Simulation summary

revPBE predicts that hexagonal ReB2 (P63/mmc, #194) has a lattice constant a of 2.921 Å and a lattice constant c of 7.513 Å. Experimentally, it has a = 2.9, c = 7.478 Å (diffraction). DFT-PBEsol gives the copper antimonide Cu2Sb (P4/nmm, #129) a lattice constant a of 3.956 Å and a lattice constant c of 6.045 Å. As measured, it has a = 4.001, c = 6.103 Å (295 K, powder XRD). PBE+D3 gives C (Fd-3m, #227) a lattice constant a of 3.557 Å. In the lab, it shows a = 3.567 Å (diamond, natural diamond). BLYP gives the zirconium oxide ZrO2 (P42/nmc, #137) a lattice constant a of 3.655 Å and a lattice constant c of 5.378 Å. When ZrO2 (P42/nmc) is measured, a = 5.11 Å (tetragonal, face-centred fluorite-type cell).